Calculated properties

Within DFT-r2SCAN, Ba2UMnS2O4 (I4/mmm) is found to have a largest local spin magnetic moment μ_spin of 4.452 Bohr magnetons.

Ca2VO4 (Pbam) was studied in DFT-HSE06, where its volume equals 12 A^3/atom.

Within DFT-PBEsol, the VB3(001) surface (C2/m) (16.5 Å slab) is found to have a surface energy per unit area of 3.9 J/m2.

Within DFT-HSE06, Sn substituting for In in InGa5BAs7 (R3m) (1 in 4) is found to have a calculated largest E_g near the Fermi energy of 0.465 eV and a calculated E_gap (HOMO-LUMO) of 0.000 eV.

Within DFT-r2SCAN, the Zn5S4Se(100) surface (I-4m2) (3.8 Å slab) is found to have a mean nearest-neighbor separation of 2.260 Å, a geometric slab thickness excluding atomic radii of 2.921 Å and a shortest interatomic distance d_min of 2.242 Å.

Within DFT-r2SCAN, Al3Sc6InGa2N12 (P-1) is found to have a calculated density of 5.118 g/cm³, a mean nearest-neighbor separation of 2.137 Å, an a of 6.147 Å, a lattice parameter b of 6.227 Å, a lattice constant c of 6.884 Å and an average bond length from In to its 6 closest atoms of 2.231 Å.

A neutral missing gallium atom (site 2 of 2) in GaAlSb2 (P-4m2) (vs. pure elements, 48 atoms/cell) was studied in MACE-MPA-0+D3(BJ) (machine-learned potential), where its formation energy equals 1.3 eV.

Pd3SbO8 (R-3m) was studied in DFT-r2SCAN, where its electronic density of states near the Fermi level (within about 0.4 eV) equals 0.454 states/eV per atom.

Within GAM, VZn2CdGa3 (C2/m) is found to have an electronic density of states near the Fermi level (within about 0.4 eV) of 0.355 states/eV per atom.

Sc4HfTiNb2Ge4 (I-42m) was studied in MACE-MPA-0 (machine-learned potential), where its polycrystalline transverse sound velocity equals 2.771 km s⁻¹ and its Debye temperature from elastic constants equals 344.5 K.

Ni substituting for Ga in AgGaGeSe4 (I-4) (1 in 5) was studied in PBEsol+U, where its total spin moment per cell equals 2.999 Bohr magnetons and its largest local spin magnetic moment μ_spin equals 1.428 Bohr magnetons.

Within DFT-r2SCAN, the (11-20) surface of RbMgSbBr6 (P312) (3.5 Å film) (remark: doubtful: the cell's symmetry or starting geometry may have kept it from a lower structure) is found to have a surface energy per unit area of 0.2 J/m2.

Within MS-B86bl, BaGa2O4 (Fd-3m) is found to have a hole conductivity effective mass (directional harmonic mean) of 1.956 m0.

Within SevenNet-l3i5 (machine-learned potential), a neutral missing titanium atom (site 3 of 3) in ZrTi3Fe4 (P4/mmm) (vs. pure elements, 32 atoms/cell) is found to have a formation energy of 3.5 eV.

Within HSE03, the Y2OS2(001) surface (P2_1/c) (13.4 Å slab) is found to have a VBM depth below vacuum of 6.6 eV.

Within HSEsol, the (100) surface of Sc2Te3 (Fddd) (4.1 Å film) is found to have a VBM depth below vacuum of 5.6 eV.

Within r²SCAN+D3(BJ), the pseudobrookite-type Sc2TiO5(010) surface (10.2 Å slab) is found to have a VBM depth below vacuum of 7.1 eV.

A neutral missing lead atom (site 2 of 2) in Pb3SnTe4 (Cmmm) (vs. pure elements, 32 atoms/cell) was studied in DFT-PBEsol, where its formation energy equals 1.6 eV.

Bi3SbSeTe5 (Pm) was studied in HSE06+D3, where its median optical transition energy equals 2.548 eV and its mixing energy relative to Sb4SeTe5 and Bi4SeTe5 in the P2/m structure equals 2.916 meV per atom.

A sheet of CrS2 (R3m) (1 layer) was studied in HISS, where its m_e* equals 0.49 m0.

A neutral Cr vacancy (site 3 of 3) in CsCr5S8 (C2/m) (28-atom cell) was studied in DFT-r2SCAN (remark: not the ground state), where its total spin moment per cell equals 24 Bohr magnetons and its largest local spin magnetic moment μ_spin equals 2.856 Bohr magnetons.

the Ge5S2Se2Te(11-20) surface (R3m) (7.8 Å slab) was studied in HSE12+SOC, where its electron affinity equals 3.7 eV.

Within r²SCAN+rVV10, MnO2 (Fd-3m) (remark: not the ground state) is found to have a largest local spin magnetic moment μ_spin of 2.699 Bohr magnetons. In the lab, MnO2 (P42/mnm) shows an ordered moment of 2.34 μB (for Mn).

ZrRh6Ge4 (P-6m2) was studied in MACE-MPA-0 (machine-learned potential), where its VRH shear modulus G equals 69.80 GPa, its Young's modulus (Voigt–Reuss–Hill average) equals 186.6 GPa, its C11 equals 288.4 GPa, its C12 equals 138.0 GPa, its C13 equals 160.6 GPa and its C33 equals 224.3 GPa.

the WMoAl2(110) surface (P4mm) (6.8 Å slab) was studied in DFT-r2SCAN, where its electronic density of states near the Fermi level (within about 0.2 eV) equals 0.654 states/eV per atom.

Within DFT-HSE06, the Mg3Ir2RhIn3(10-10) surface (P-62m) (13.2 Å slab) is found to have a calculated energy band gap of 0.0 eV.

Within SevenNet-l3i5 (machine-learned potential), NbMoS3Se (Cm) (remark: doubtful: it includes the strain energy of another functional's geometry) is found to have a ΔH_f of -0.9 eV per atom.

A 2D sheet of CaSn2S5 (Pmmn) (layer count 1) was studied in r²SCAN+D3(BJ), where its hole conductivity effective mass (directional harmonic mean) equals 0.683 m0.

A neutral In vacancy (site 2 of 2) in La12In3Al (P4/mmm) (32-atom cell) was studied in DFT-r2SCAN, where its avg. 1NN radial relaxation around the defect (+ outward, − inward) equals 0.026 Å and its largest host-atom relaxation distance equals 0.077 Å.

Within SG4, a neutral missing hafnium atom (3-fold site) in Hf2Ti6C5 (Cm) (vs. pure elements, 26 atoms/cell) (remark: doubtful: it includes the strain energy of another functional's geometry) is found to have a formation energy of 4.9 eV.

Within DFT-r2SCAN, the (11-20) surface of Rb4PtAs2 (R-3m) (5.8 Å film) is found to have an electronic density of states near the Fermi level (within about 0.2 eV) of 1.115 states/eV per atom.

Within DFT (LDA), the Ta3Ni2(110) surface (I4/mmm) (8.9 Å slab) is found to have an electronic density of states near the Fermi level (within about 0.2 eV) of 1.159 states/eV per atom.